* 24R-SiC, Ga substituting for Si (site 3 of 8), 12.5% Ga: DFT-HSE06 (remark: doubtful) calculated widest band gap in the vicinity of the Fermi level 1.251 eV, net spin magnetic moment per cell 0.000 Bohr magnetons, highest spin moment of any atom 0.000 Bohr magnetons [experiment: undoped SiC (24-layer polytype, R3m): band gap 2.73 eV (the lowest indirect exciton gap, at an unstated temperature)]